[HISS] ordered Sn0.5Ge0.5O2 [I4_1md]: calculated band-gap energy = 4.34 eV
[HSE06 hybrid DFT] NbCo2 [Fd-3m], Cr substituting for Nb, 1 in 8: density of electronic states g(E) within roughly 0.4 eV on either side of the Fermi level = 0.454 states/eV per atom, degree of spin polarisation around EF = -0.57 %, largest local spin magnetic moment μ_spin = 3.721 μB
[BEEF-vdW] Cd2ZnSSe2 [Pm], neutral vacancy on the Cd sublattice (VCd) (site 2 of 4), 48-atom cell, from the pure elements (remark: doubtful: it includes the strain energy of another functional's geometry): energy of formation = 2.40 eV
[r2SCAN meta-GGA] Sr4NbSb3O14 [Cm]: electron effective mass = 0.46 m₀
[HSE12] KAuC2 [P4/mmm], (110) surface, 14.9 Å film: calculated direct gap Eg,dir = 3.127 eV
[GGA-PBEsol] scheelite-type calcium molybdate [I4_1/a], Mo-site Pt (PtMo), 1 in 4: net spin magnetization integrated over the cell = 2 μB, largest local spin magnetic moment μ_spin = 0.576 μB
[HISS] potassium permanganate (001) surface [Pnma], 7.4 Å film: calculated band-gap energy = 4.13 eV
[HSE06 hybrid DFT] IrRh3 (100) surface [I4/mmm], 7.6 Å film (remark: doubtful: it includes the strain energy of another functional's geometry): specific surface energy = 2.99 J m-2
[HSE06 hybrid DFT] ZrV2 [P6_3/mmc]: density of electronic states g(E) within roughly 0.4 eV on either side of the Fermi level = 1.311 states/eV per atom
[r²SCAN+SOC] CaMg2Rh (010) surface [Pnma], 7.8 Å film: density of electronic states g(E) within roughly 0.2 eV on either side of the Fermi level = 0.463 states/eV per atom
[MACE-MPA-0 (machine-learned potential)] ordered Cd0.5Zn0.5S0.75Te0.25 [Pm], neutral vacancy on the Cd sublattice (VCd) (next to 4 S), 32-atom cell, from the pure elements: energy of formation = 2.27 eV
[HSE06 hybrid DFT] Nb3Si2 (101) surface [P4/mbm], 10.8 Å film: density of electronic states g(E) within roughly 0.2 eV on either side of the Fermi level = 0.391 states/eV per atom
[BEEF-vdW] Sr4Ni8GaSiGe2 [Pm]: density of electronic states g(E) within roughly 0.4 eV on either side of the Fermi level = 0.476 states/eV per atom
[GGA-PBEsol] ordered CdSi0.25Ge0.75PAs [P1]: average volume per atom = 23.2 Å³/atom
[MACE-MPA-0 (machine-learned potential)] ordered ScTa0.5Nb0.5Ge [P-4m2]: average volume per atom = 19.0 Å³/atom
[DFT-LDA] RuNi3Si8 [Fmmm], neutral vacancy on the Si sublattice (VSi) (site 1 of 2), 24-atom cell: density of electronic states g(E) within roughly 0.4 eV on either side of the Fermi level = 0.317 states/eV per atom
[SevenNet-l3i5 (machine-learned potential)] TiCu2Al [P4mm], neutral vacancy on the Al sublattice (VAl) (site 1 of 3), 48-atom cell, from the pure elements: energy of formation = 1.74 eV
[GGA-PBEsol] Mg3HgO2S2 [C2] (remark: doubtful): static relative permittivity = 10.2
[HSE06 hybrid DFT] VRuAg2 (100) surface [P4/nmm], 8.8 Å film: calculated band-gap energy = 0.00 eV
[HSE12s] BaSr2TeS2 [Cc] (remark: doubtful): electron effective mass = 0.41 m₀
[HISS] YCu4Al2 [I4/mmm]: calculated band-gap energy = 0.00 eV
[r2SCAN meta-GGA] ScTa2Al4 [I4/mmm], Ta-site Hf (HfTa), 1 in 8: unit-cell edge length a = 6.772 Å, lattice constant c = 5.447 Å, average of the 10 shortest interatomic distances from the doping site = 2.822 Å, relative change in mean atomic volume = 1.089 %
[HSE06 hybrid DFT] La3Co [Pnma]: calculated band-gap energy = 0.00 eV; vs measured: band gap 0 eV (a metal, no gap)
[vdW-DF-C09] MoSi3C4 [P1]: density of electronic states g(E) within roughly 0.4 eV on either side of the Fermi level = 0.334 states/eV per atom